When Pd4Ni (I4/m) is calculated with PBEsol, the magnetization M is 0.45 μ_B/atom.

We ran HSE06 on LuCuAs₂(100) surface (P4/nmm) (9.5 Å film) and found that its workfunction is 4.59 eV.

When neutral boron in an interstitial position in CaCu₂Ge (P6₃/mmc) (32-atom cell) is calculated with r2SCAN, the largest host-atom relaxation distance is 1.021 Å.

When La₆CSb₂(111) surface (Fm-3m) (5.8 Å film) is calculated with r2SCAN+D3(BJ), the surface energy is 0.84 J/m2.

When a neutral germanium-on-aluminum antisite in YAlGe (I4/mmm) (30-atom cell, from the pure elements) is calculated with PBEsol, the defect formation enthalpy ΔH_f is 0.39 eV.

We ran PBEsol on YNi₂In(10-10) surface (P6₃/mmc) (3.8 Å film) and found that its mean density of states in a window of roughly ±0.2 eV centred on E_F is 0.735 states/eV per atom.

We ran HSE06 on neutral interstitial zinc in Ra₂ZnBi₂ (C2/c) (30-atom cell) and found that its computed width of the largest electronic gap close to E_F is 0.318 eV and its computed energy separation between the highest filled and lowest empty states is 0.318 eV.

When Hf₂MoPtSi₂ (Pmc2₁) is calculated with r2SCAN, the lattice parameter a is 3.772 Å, the b-axis length is 7.746 Å and the unit-cell parameter c is 6.713 Å.

When Fr₃KCl₄ (Cmmm) is calculated with MS0, the volume is 42.0 Å^3/atom.

We ran PBEsol on the (110) surface of IrNiO4 (I41md) (8.8 Å film) and found that its surface energy is 1.59 J/m2.

We ran r2SCAN+rVV10 on chlorine substituting for fluorine (next to 1 Au) in CuAuF₅ (C2/c) (1 in 20) (remark: doubtful: it includes the strain energy of another functional's geometry) and found that its substitution energy is 1.15 eV.

We ran LDA on a nanosheet of HgPH₃ (P2₁/m) (3 layers) and found that its EA is 3.08 eV.

We ran r2SCAN on strontium substituting for calcium in BaCaAg₂Zn₂ (C2/m) (1 in 4) and found that its lattice parameter a is 8.051 Å, its b-axis length is 4.630 Å, its unit-cell parameter c is 8.393 Å, its average distance from the dopant site to its 12 nearest neighbors is 3.249 Å and its per-atom volume change ΔV/V_0 is 2.686 %.

Experimentally, MgMoO4 (C2/m) has an optical gap of 4.97 eV (the energy at which the edge's Urbach tails converge, from 100 to 500 K, by optical absorption, on a single crystal). When magnesium molybdate (Cmcm) is calculated with HSE06, the computed width of the largest electronic gap close to E_F is 5.632 eV and the computed energy separation between the highest filled and lowest empty states is 5.632 eV.

We ran PET-OMAD-S (machine-learned potential) on SbTeSe (C2/m) and found that its lowest ω_opt(Γ) (< 0 if imaginary) is 45.53 cm^-1.

We ran PBEsol on Ni3Ag3Sn2 (Pmm2) and found that its mean density of states in a window of roughly ±0.4 eV centred on E_F is 0.609 states/eV per atom.